Task: estimate the PET-MAD-S 1.6 (machine-learned potential) result for B incorporated on the N sublattice in tantalum molybdenum nitride (TaMoN) (space group P4/nmm) (1 out of 8).
Answer: ΔE_sub 1.64 eV

Q: What does MACE-MPA-0 (machine-learned potential) give for strontium manganese iridium phosphide (SrMnIrP2) (space group I-4m2)?
A: The min. optical phonon freq. at Γ (imag. as negative) is 94.90 cm⁻¹.

Task: estimate the HSE06 result for the (10-10) surface of RhCo intermetallic (space group P-3m1) (4.5 Å slab) (remark: doubtful: the cells may be in different spin or electronic states, so their differences needn't come from the stated change).
Answer: average DOS within approximately ±0.2 eV of the Fermi level 0.295 states/eV per atom, DOS spin polarization near EF -18.36 % and largest local spin magnetic moment μ_spin 2.258 μB

Task: estimate the r2SCAN+D3(BJ)-ATM result for hafnium silicide (HfSi2) (space group P6222).
Answer: volume per atom 15.8 Å3/atom
Experiment gives HfSi2 (Cmcm) a volume of 16.23 Å³/atom (diffraction).

Task: estimate the r2SCAN+D3(BJ) result for a 2D form of TeAsCl (space group P3m1) (2L).
Answer: calculated VBM–CBM gap 0.41 eV

Q: What does PBEsol give for the (100) surface of LaMnRuP2 (space group I-4m2) (8.0 Å film)?
A: The mean nearest-neighbor separation is 2.383 Å, the extent of the slab's atomic coordinates along the surface normal is 6.419 Å and the separation of the closest pair of atoms is 2.212 Å.

Task: estimate the PBEsol result for the (001) surface of strontium aluminum oxide (Sr2AlO4) (space group I4/mmm) (12.4 Å slab).
Answer: workfunction 4.24 eV

Task: estimate the rev-vdW-DF2 result for neutral Te on the Ti site (next to 6 Se) in ZrTiSe3Te (space group Pm) (supercell size: 24 atoms, reference: pure elements) (remark: doubtful: it includes the strain energy of another functional's geometry).
Answer: E_f 3.99 eV

Task: estimate the HSE06 result for Se incorporated on the O sublattice (site 3 of 3) in lanthanum tin oxide (La3SnO3) (space group P-1) (1 out of 12).
Answer: ΔE_sub 2.90 eV

Q: What does LDA give for Al incorporated on the Zn sublattice in YRh2Zn3 intermetallic (space group P6/mmm) (1 out of 18) (remark: doubtful: it includes the strain energy of another functional's geometry)?
A: The ΔE_sub is -0.76 eV.

Task: estimate the r²SCAN result for the (0001) surface of Sc4IrCo2 intermetallic (space group R-3m) (14.2 Å slab).
Answer: workfunction 2.88 eV

Task: estimate the r²SCAN result for the (100) surface of Ni5Sn intermetallic (space group Cmmm) (7.3 Å slab).
Answer: magnetic moment per atom 0.34 μ_B/atom

Task: estimate the HISS result for the (101) surface of rubidium calcium fluoride (RbCaF3) (space group P4/mbm) (14.5 Å slab).
Answer: electron affinity (EA) 1.42 eV

Q: What does r²SCAN give for Ir incorporated on the Sr sublattice (9-fold site) in n = 2 Ruddlesden–Popper Sr3Ti2O7 (1 out of 12)?
A: The calculated widest DOS gap near the Fermi level EF is 1.275 eV and the calculated energy gap between occupied and unoccupied states is 1.275 eV.
In experiments on undoped Sr3Ti2O7 (layered perovskite, I4/mmm), the band gap is 3.2 eV.

Task: estimate the MS0 result for the (100) surface of CuGa2AsTe2 (space group I-4m2) (8.3 Å film).
Answer: electron affinity (EA) 4.02 eV

Q: What does AM05 give for a (11-20)-oriented slab of Co3Cu intermetallic (~7 Å thick ({110} of the parent cubic lattice), outermost Cu replaced by Ag)?
A: The average DOS within approximately ±0.2 eV of the Fermi level is 1.030 states/eV per atom, the DOS spin polarization near EF is -68.91 % and the largest local spin magnetic moment μ_spin is 1.819 μB.

Task: estimate the AM05 result for ZrTiZn4 intermetallic (space group F-43m).
Answer: average DOS within approximately ±0.4 eV of the Fermi level 0.814 states/eV per atom, DOS spin polarization near EF -14.64 % and largest local spin magnetic moment μ_spin 1.051 μB

Q: What does LDA give for ZrGe2O6 (space group P-31m) (remark: doubtful)?
A: The harmonic average of the effective mass of holes over crystal directions is 1.841 m0.

Task: estimate the HSE06 result for La8Ge5Bi (space group I-4).
Answer: average DOS within approximately ±0.4 eV of the Fermi level 0.504 states/eV per atom

Task: estimate the SCAN+rVV10 result for Ca2Pt7GaP3 (space group F222).
Answer: average DOS within approximately ±0.4 eV of the Fermi level 0.321 states/eV per atom

Q: What does optPBE-vdW give for a (100)-oriented NpCuPO surface (space group P4/nmm) (3.7 Å slab) (remark: doubtful: it includes the strain energy of another functional's geometry)?
A: The γ_surf is 1.27 J m-2.

Q: What does r²SCAN give for the (101) surface of Mg4GaSn (space group P4/mmm) (15.2 Å film)?
A: The workfunction is 3.67 eV.

Task: estimate the LDA result for the (100) surface of Ru3CoAl4 intermetallic (space group I4/mmm) (10.4 Å slab) (remark: doubtful: it includes the strain energy of another functional's geometry).
Answer: γ_surf 2.66 J m-2

Q: What does r²SCAN give for neutral O in an interstitial position in Cu2In intermetallic (space group Cmcm) (36 atoms per supercell)?
A: The maximum host-atom displacement is 0.246 Å.